Computed values

| Crystal | Symmetry | System | observed | Functional | Result |
|---|---|---|---|---|---|
| In4GaAs5 | Imm2 | +2.25% shear strain between [010] and [100] | - | DFT (r2SCAN) | energy relative to the unstrained structure 0.913 meV/atom; shear stress 0.472 GPa |
| YSc4GaN6 | Cmmm, orthorhombic | +1.6% (010) biaxial strain | - | DFT (PBEsol) | volume 11.8 Å3/atom |
| HgZn3S2Te2 | P3m1, trigonal | (0001) in-plane biaxial strain of -3%, no out-of-plane cell relaxation | - | Stillinger-Weber (force field) | energy relative to the unstrained structure 35.07 meV/atom; direction-averaged in-plane stress σ_ip (positive for tension) -8.318 GPa |
| L12 TiZn3 | Pm-3m | on the lattice of TiPd3 | - | SevenNet-l3i5 (machine-learned potential) | bulk modulus B_0 99 GPa |
| TiTaO4 | Pmn2_1, orthorhombic | -1% (100) biaxial strain | - | PET-OMat-S (machine-learned potential) | energy relative to the unstrained structure 2.394 meV/atom; direction-averaged in-plane stress σ_ip (positive for tension) -3.433 GPa |
| Ga4Al2PAs5 | Cm | +1.5% biaxial strain in the (100) plane | - | DFT (PBEsol) | maximum first-shell bond length around aluminum 2.478 Å; out-of-plane strain ε_⊥ for the (100) orientation -0.716 % |
| Eu2Zn3Si | Pmc2_1, orthorhombic | - | - | PBE+U | volume 22.4 Å3/atom |
| Zr3CN2 | C2/m | on the lattice of Ti3CN2 | - | DFT (r2SCAN) | DOS within ~0.4 eV of E_F 0.213 states/eV per atom |
| Be12Mn | I4/mmm, tetragonal | - | - | r2SCAN+rVV10 | net magnetic moment μ 0.14 Bohr magnetons per atom |
| In3Ga4As7 | R3m, rhombohedral | - | - | DFT (PBEsol) | density 5.430 g/cm^3; average nearest-neighbor distance ⟨d_NN⟩ 2.498 Å; unit cell dimension a 4.134 Å; c lattice constant 71.14 Å; average distance from the As site to its 4 nearest neighbors 2.536 Å |
| Nb2WCN2 | Pm | - | - | SevenNet-l3i5 (machine-learned potential) | polycrystalline shear modulus in the Voigt-Reuss-Hill approximation 76.53 GPa; E_Hill 210.0 GPa; Hill-averaged Poisson ratio 0.372; longitudinal wave velocity of the polycrystalline aggregate 6.205 km/s; S-wave velocity of the polycrystalline material 2.802 km/s; Debye temperature (elastic) 415.2 K |
| Ca4Co4GeSi2 | Cmcm, orthorhombic | - | - | DFT (PBE) | unit cell dimension a 4.040 Å; lattice constant b 10.66 Å; c lattice constant 19.57 Å |
| Sn5Si3 | P-43m, cubic | - | - | DFT-LDA | polycrystalline shear modulus in the Voigt-Reuss-Hill approximation 37.83 GPa; E_Hill 93.68 GPa; C11 96.81 GPa; C12 41.06 GPa; C44 46.42 GPa; Hill-averaged Poisson ratio 0.238 |
| calcium | Im-3m, cubic | - | - | DFT (r2SCAN) | DOS within ~0.2 eV of E_F 1.416 states/eV per atom |
| tetragonal bilayer strontium ruthenate | - | uniaxial strain ε = +2% along [100] | - | DFT (PBE) | DOS within ~0.4 eV of E_F 0.383 states/eV per atom; spin polarisation of the electronic states near the Fermi level -27.14 %; largest local magnetic moment (spin contribution) 1.090 μ_B; uniaxial stress (tension positive) 4.389 GPa |
| HfSn3S7Se | - | two-dimensional crystal, in the TiSn3S7Se lattice | - | AM05 | electron affinity χ 5.77 eV |
| CdZnTe2 | R3m, rhombohedral | - | - | PET-MAD-S 1.6 (machine-learned potential) | polycrystalline shear modulus in the Voigt-Reuss-Hill approximation 18.48 GPa; E_Hill 48.31 GPa; C11 68.41 GPa; C12 27.58 GPa; C13 26.00 GPa; C33 79.69 GPa |
| InBiO2 | P4mm, tetragonal | - | - | DFT (r2SCAN) | computed minimum direct energy gap 0.463 eV |
| InCuO | Cmme | - | - | DFT (PBEsol) | unit cell dimension a 5.944 Å; lattice constant b 8.503 Å; c lattice constant 4.042 Å; density 6.320 g/cm^3; average nearest-neighbor distance ⟨d_NN⟩ 1.992 Å |
| Mg2PBr | R3m, rhombohedral | - | - | HSE06@PBE | computed minimum direct energy gap 1.182 eV |
| LaPd2Si2 | I4/mmm, tetragonal | - | - | PET-MAD-S 1.6 (machine-learned potential) | volume 18.2 Å3/atom |
| GaAlAs2 | P3m1, trigonal | - | - | GLLB-SC | hole conductivity effective mass (directional harmonic mean) 0.206 m₀ |
| barium orthotitanate | I4/mmm, tetragonal | - | Ba2TiO4 (P21/c): volume 17.65 Å³/atom (diffraction) | PW91 | volume 15.6 Å3/atom |
| CsGeBrI2 | P4/mmm, tetragonal | - | - | DFT (r2SCAN) | polycrystalline shear modulus in the Voigt-Reuss-Hill approximation 13.35 GPa; E_Hill 33.23 GPa; C11 48.01 GPa; C12 5.98 GPa; C13 9.97 GPa |